Q: What does PET-OMat-S (machine-learned potential) give for Nb2Mo16C9 (Cm, No. 8) (far pair)?
A: The binding energy Eb of the defect pair (negative for attraction) is 0.015 eV.

Task: estimate the HISS result for GdFe2B2 (100) (I4/mmm, No. 139) (3.6 Å film).
Answer: calculated bandgap energy 0.00 eV

Q: What does r2SCAN give for indium monotelluride (Pnnm, No. 58)?
A: The calculated bandgap energy is 0.00 eV.
As measured, InTe (tetragonal TlSe-type, I4/mcm) has a band gap of 0.4 eV (77 K, scanning tunnelling spectroscopy).

Q: What does HSE12s give for Hf6AgSb2 (P-62m, No. 189)?
A: The calculated bandgap energy is 0.00 eV.

Task: estimate the HISS result for a two-dimensional (2D) nanosheet of ordered Zr0.5Ti0.5I2.
Answer: electron affinity 3.72 eV

Task: estimate the MS-PBEl result for a (0001) film of Rh2Co (about 13 Å thick ({111} on the underlying cubic axes), with Ag for the outermost Rh).
Answer: density of electronic states g(E) within roughly 0.2 eV on either side of the Fermi level 0.862 states/eV per atom, electron spin polarization in an energy window around EF -51.53 % and maximum site-projected spin moment 1.999 Bohr magnetons

Task: estimate the PBEsol result for Zr3NbN3 (001) (Cmcm, No. 63) (9.2 Å film).
Answer: workfunction 2.99 eV

Q: What does PBEsol give for a Lu dopant on a Ti site (8-fold site) in Ti5Sn3 (P63/mcm, No. 193) (1 in 20)?
A: The density of electronic states g(E) within roughly 0.4 eV on either side of the Fermi level is 0.940 states/eV per atom.

Q: What does vdW-DF2 give for Ni6Cu5Al (001) (Immm, No. 71) (5.3 Å film)?
A: The density of electronic states g(E) within roughly 0.2 eV on either side of the Fermi level is 1.038 states/eV per atom.

Task: estimate the HSE06 result for Ca4AuSnN2 (Amm2).
Answer: density of electronic states g(E) within roughly 0.2 eV on either side of the Fermi level 0.177 states/eV per atom

Task: estimate the PET-OMat-S (machine-learned potential) result for a S dopant on a Se site (site 1 of 2) in Pd3CuSe6 (R3, No. 146) (1 in 24).
Answer: substitutional energy 0.12 eV

Task: estimate the LDA result for a neutral Se vacancy defect in YScCSe (P63mc, No. 186) (32-atom cell, from the pure elements) (remark: doubtful: it includes the strain energy of another functional's geometry).
Answer: E_form 4.01 eV

Q: What does PBEsol give for potassium hexafluorostannate (P-3m1, No. 164)?
A: The lattice parameter along the a axis is 5.880 Å, the c lattice constant is 4.644 Å, the volumetric mass density is 3.712 g/cm³, the average nearest-neighbour interatomic distance is 2.155 Å and the average distance from K to its 12 nearest neighbors is 2.929 Å.

Q: What does HSE06 give for CdAl4As4Se (R3m)?
A: The lattice parameter along the a axis is 4.056 Å, the c lattice constant is 50.36 Å, the volumetric mass density is 4.159 g/cm³, the average nearest-neighbour interatomic distance is 2.468 Å and the shortest nearest-neighbor distance is 2.401 Å.

Task: estimate the r2SCAN+rVV10 result for WRhPt (I4mm).
Answer: density of electronic states g(E) within roughly 0.2 eV on either side of the Fermi level 0.706 states/eV per atom and average Fermi velocity 5.317 10⁵ m/s

Q: What does HISS give for a neutral Ag vacancy defect in NbCo4Ag (F-43m, No. 216) (24-atom cell)?
A: The density of electronic states g(E) within roughly 0.4 eV on either side of the Fermi level is 0.375 states/eV per atom, the electron spin polarization in an energy window around EF is -12.01 %, the cell spin magnetic moment is 19.54 Bohr magnetons and the maximum site-projected spin moment is 1.986 Bohr magnetons.